GaCd2AgTe4 (I-42m) / DD-r2SCANH with spin-orbit coupling / excess of the least direct gap over the band gap by DD-r2SCANH 0.00 eV
Pb8SnGe7F48 (P-1) / PBE0 / density 5.08 g/cm³ / energy above competing phases -2 meV/atom
GaTi2 (P63/mmc), (0001) surface / r2SCAN meta-GGA / surface energy 2.06 J/m²
Y2C3N6 (R-3c) / r2SCAN+rVV10 / density 2.80 g/cm³ / energy above competing phases 31 meV/atom / cohesive energy 6.45 eV/atom
Li3Ni2In3 (R3m) / r2SCAN meta-GGA / shear modulus 37 GPa / Young's modulus 95 GPa
Al3Cu2Eu (P6/mmm) / r2SCAN meta-GGA / bulk modulus 90 GPa
Zn2SiO4 (R-3), (11-20) surface / r2SCAN meta-GGA / surface energy 1.13 J/m²
SmNbO4 (C2/c) / r2SCAN, of the electrons alone, at long wavelengths / birefringence 0.109 / refractive index 2.110
hexagonal FeInO3 (P63/mmc), (10-10) surface / r2SCAN+U / surface energy 1.17 J/m²
BeZnGe2N4 (Pc) / an optimally tuned hybrid (PBE-based) / tuned share of exact exchange at short range 23.0 % / spread of the Wannier function that it's tuned on 1.38 Å²
TiSn2O6 (P42/mnm) / derived from HSE06, and from the study of self-trapping (r2SCAN, with the carrier's self-interaction removed), with any spin-orbit correction / theoretical band gap, with any spin-orbit shift, less the depth of the self-trapped hole's level 2.17 eV
W2SmTlO8 (C2/c), neutral O vacancy (V_O) / r2SCAN meta-GGA (remark: 4f moments left out) / change of the net moment by a vacancy 0.00 μB
Ir2HfCa (Fm-3m), (110) surface / r2SCAN meta-GGA / work function 3.58 eV
CaZnBi2 (P4/nmm) / r2SCAN meta-GGA / mean energy of a set of vacancies 0.46 eV
D019 WIr3 (P63/mmc), (0001) surface / r2SCAN meta-GGA / work function 5.42 eV
ZnInAlS4 (I-4) / r2SCAN+rVV10 / net moment 0.00 μB per atom
AuLa4Cl3 (I4/mmm), neutral Cl vacancy (V_Cl), chlorine chemical potential at its upper limit / r2SCAN+rVV10 / defect formation energy 4.19 eV
CaZn2As2 (P-3m1) / r2SCAN+rVV10 / volume 20.5 Å³ per atom [observed: volume 21.03 Å³/atom (diffraction)]
Cu2MgInSe4 (I-4) / r2SCAN meta-GGA / density 5.07 g/cm³ / energy above competing phases 39 meV/atom / cohesive energy 3.42 eV/atom / states at Fermi level 0.61 per eV per atom
CuIrLa (Pnma) / r2SCAN meta-GGA / spin polarisation of the current, negative for the minority spin 0.00 % / lowest plasma frequency of any direction 2.28 eV / highest plasma frequency of any direction 2.77 eV / resistivity times mean free path 30.8 10⁻¹⁶ Ω m² / resistivity times mean free path, along the best axis 30.0 10⁻¹⁶ Ω m² / resistivity times mean free path, along the worst axis 32.5 10⁻¹⁶ Ω m²
Fe7V6 (R-3m), (10-11) surface / r2SCAN meta-GGA / work function 4.11 eV
Ni4MgO8 (R-3m) / r2SCAN+U / shear modulus 76 GPa / Young's modulus 191 GPa
Ga2Co (P4/mmm) / r2SCAN meta-GGA / energy of the cheapest swap of two unlike atoms 2.33 eV
In7Ba6O16 (I-43d) / r2SCAN meta-GGA / density 4.73 g/cm³ / energy above competing phases 92 meV/atom / cohesive energy 4.74 eV/atom / states at Fermi level 0.08 per eV per atom